Computed values

[DFT-PBEsol] LaLuAl2O6 [Imm2] (remark: without LO-TO splitting): top optical phonon = 746 cm⁻¹
[DFT-PBEsol] MoCoSi [#216] (remark: without LO-TO splitting): top optical phonon = 332 cm⁻¹
[DFT (LDA)] CuHf [#221] (remark: without LO-TO splitting): top optical phonon = 161 cm⁻¹
[MACE-MPA-0 (machine-learned potential)] SrPbLa2CoTe2O12 [#146] (remark: without LO-TO splitting): top optical phonon = 651 cm⁻¹
[DFT-PBEsol] Pt7Co [#225] (remark: without LO-TO splitting): top optical phonon = 211 cm⁻¹
[PET-OMat-S (machine-learned potential)] Ta2Ir5Fe [#38] (remark: without LO-TO splitting): top optical phonon = 208 cm⁻¹
[SevenNet-l3i5 (machine-learned potential)] CaYSe2 [#123] (remark: without LO-TO splitting): top optical phonon = 201 cm⁻¹
[DFT-PBEsol] BaAgCuBi2 [#129] (remark: without LO-TO splitting): top optical phonon = 162 cm⁻¹
[rVV10] C10H8Br2Fe [#4], 1 GPa (remark: without LO-TO splitting): top optical phonon = 3175 cm⁻¹ [experiment: C10H8Br2Fe (P21) at ambient pressure: highest zone-centre phonon 3110 cm⁻¹ (powder, 295 K, FTIR in KBr pellet)]
[MACE-MPA-0 (machine-learned potential)] K2PdO2 [#36] (remark: without LO-TO splitting): top optical phonon = 412 cm⁻¹
[PET-MAD-S 1.6 (machine-learned potential)] Al5As2Sb3 [R3m] (remark: without LO-TO splitting): top optical phonon = 360 cm⁻¹
[SevenNet-l3i5 (machine-learned potential)] CdMg4SeTe4 [#44] (remark: without LO-TO splitting): top optical phonon = 253 cm⁻¹
[SevenNet-l3i5 (machine-learned potential)] InGa4P4Sb [#8] (remark: without LO-TO splitting): top optical phonon = 330 cm⁻¹
[SevenNet-0 (machine-learned potential)] K2VFCl4 [#123] (remark: without LO-TO splitting): top optical phonon = 311 cm⁻¹
[DFT-PBEsol] PbHg2ZnTe4 [#115] (remark: without LO-TO splitting): top optical phonon = 168 cm⁻¹
[DFT-PBEsol] Sr3PbTi2O9 [#164] (remark: without LO-TO splitting): top optical phonon = 799 cm⁻¹
[MACE-MPA-0 (machine-learned potential)] ZrSiC2 [#25] (remark: without LO-TO splitting): top optical phonon = 819 cm⁻¹
[MACE-MPA-0 (machine-learned potential)] W3Co3Pt2 [#25] (remark: without LO-TO splitting): top optical phonon = 217 cm⁻¹
[DFT (r2SCAN)] CdMg2ZnS4 [#156] (remark: without LO-TO splitting): top optical phonon = 389 cm⁻¹
[MACE-MPA-0 (machine-learned potential)] Fe3CoPt4 [C2/m] (remark: without LO-TO splitting): top optical phonon = 213 cm⁻¹
[PET-MAD-S 1.6 (machine-learned potential)] NbTiCSi [#160] (remark: without LO-TO splitting): top optical phonon = 639 cm⁻¹
[DFT-PBEsol] Au3Cu2 [#164] (remark: without LO-TO splitting): top optical phonon = 216 cm⁻¹
[PET-OMat-S (machine-learned potential)] CaZr2Pt3 [#123] (remark: without LO-TO splitting): top optical phonon = 201 cm⁻¹
[MACE-MPA-0 (machine-learned potential)] WMoSi3C5 [#160] (remark: without LO-TO splitting): top optical phonon = 710 cm⁻¹